Calculated properties

| Compound | Space group | Case | observed | Functional | Remark | Result |
|---|---|---|---|---|---|---|
| SiSe2 | I-42d | constrained to the SiS2 lattice | unstrained SiSe2 (phase not stated): band gap = 2.4 eV | LDA | - | theoretical band gap 1.77 eV |
| PbZn4Te2Se3 | Cm | - | - | r²SCAN | - | bulk modulus 45 GPa |
| BaSr3Ca2S6 | Cm | - | - | HSE | - | volume 26.9 Å³/atom |
| Ca2MgO3 | Immm | at 4.5 GPa | - | GGA-PBEsol | without LO-TO splitting | highest zone-center phonon 485 cm-1 |
| NaCdPO4 | I-4 | biaxial ε_∥ = +3%, (100) plane | - | HSE | - | theoretical band gap 4.76 eV |
| CsKSb2O4 | C2 | - | - | r2SCANh | - | theoretical band gap 3.34 eV |
| LaLuSbTe | R3m | - | - | HSE | - | volume 31.0 Å³/atom |
| wurtzite GaN | P63mc | - | volume = 11.52 Å³/atom (diffraction) | GFN1-xTB (tight binding) | - | volume 13.0 Å³/atom |
| RbPbTlBr6 | P312 | biaxial ε_∥ = -0.75%, (11-20) plane | - | HSE | - | theoretical band gap 2.20 eV |
| Ru2AlSi | Fm-3m | +0.5% uniaxial strain along [110] | - | HSE | - | lowest optical phonon at the zone centre (negative if imaginary) 215.4 cm⁻¹ |
| B11 TiAu | - | +0.8% [001] uniaxial strain | - | LDA | - | density of states within about 0.2 eV of the Fermi level 0.539 states/eV per atom; mean Fermi velocity 4.202 10⁵ m/s |
| TaTi3 | I4/mmm | constrained to the TaAl3 lattice | - | HSE | - | density of states within about 0.2 eV of the Fermi level 0.991 states/eV per atom; mean Fermi velocity 3.795 10⁵ m/s |
| Cs5HBr2F2 | C2/m | - | - | GGA-PBEsol | doubtful: the cell and its end members may not have kept one structure | energy of mixing from Cs5HF4 and Cs5HBr4 in the C2/m structure 37.78 meV/atom |
| NaBaSeF | P4/nmm | - | - | N12 | doubtful | birefringence (extraordinary less ordinary index) -0.113 |
| Mo3WO12 | Cm | biaxial ε_∥ = -2.4%, (001) plane | - | r²SCAN | - | volume 13.9 Å³/atom |
| NbTiB4 | P6/mmm | on the lattice of ZrTiB4 | - | mBEEF | - | theoretical band gap 0.00 eV |
| TiNbWAl | P4mm | - | - | PET-MAD-S 1.6 (machine-learned potential) | without LO-TO splitting | highest zone-center phonon 303 cm-1 |
| GaAl4Sb5 | R3m | - | - | PET-OMAD-S+D3(BJ) (machine-learned potential) | without LO-TO splitting | highest zone-center phonon 338 cm-1 |
| Sr2TiRuO6 | Fm-3m | - | - | GGA-PBEsol | - | magnetic moment 0.19 μB/atom |
| HfCrSi2C4 | P3m1 | - | - | TPSS | - | density of states within about 0.2 eV of the Fermi level 0.144 states/eV per atom; spin polarisation near the Fermi level 8.00 %; largest spin moment on one atom 1.931 μB |
| Ba4Bi2O | I4/mmm | - | - | r2SCAN+rVV10 | - | volume 36.9 Å³/atom |
| InAlO3 | R3c | - | - | GGA-PBEsol | - | static dielectric constant 13.7 |
| Cu2SnCl6 | R-3 | - | - | HSE06+D3 | - | theoretical smallest direct gap 2.312 eV |
| HRhS2 | Pmn21 | +2% biaxial strain in the (010) plane | - | HSE06+D3 | without LO-TO splitting | highest zone-center phonon 2676 cm-1 |
| Mg3S2Se | R3m | - | - | r²SCAN | - | lowest optical phonon at the zone centre (negative if imaginary) 62.14 cm⁻¹; mean electronic relative permittivity 3.929; long-wavelength refractive index (mean over directions) 1.982; birefringence (extraordinary less ordinary index) 0.011 |
| BaAu2BP | I4mm | - | - | HSE | - | density of states within about 0.2 eV of the Fermi level 0.274 states/eV per atom |
| FePt | Pmma | - | FePt (P4/mmm): volume = 13.70 Å³/atom (diffraction) | EAM (force field) | - | volume 12.7 Å³/atom |
| Zr4Ti3VAs4 | C2/m | - | - | r²SCAN | - | density of states within about 0.4 eV of the Fermi level 0.512 states/eV per atom; highest zone-centre vibration of the computed cell 347.9 cm⁻¹; energy of mixing from ZrTiAs and ZrVAs in the I4/mmm structure -4.399 meV/atom |
| ScY2AlN4 | R-3m | - | - | HSE | - | theoretical smallest direct gap 2.370 eV |
| MgHg2ZnTe4 | I-42m | - | - | GGA-PBEsol | - | formation energy -0.37 eV/atom |
| Mg4GeSe5 | I4/m | - | - | r²SCAN | - | mean electronic relative permittivity 9.517; long-wavelength refractive index (mean over directions) 3.085 |
| LuCu2 | Fd-3m | constrained to the LuIr2 lattice | unstrained LuCu2 (Imma): band gap = 0 eV (a metal, no gap) | r²SCAN | - | theoretical band gap 0.00 eV |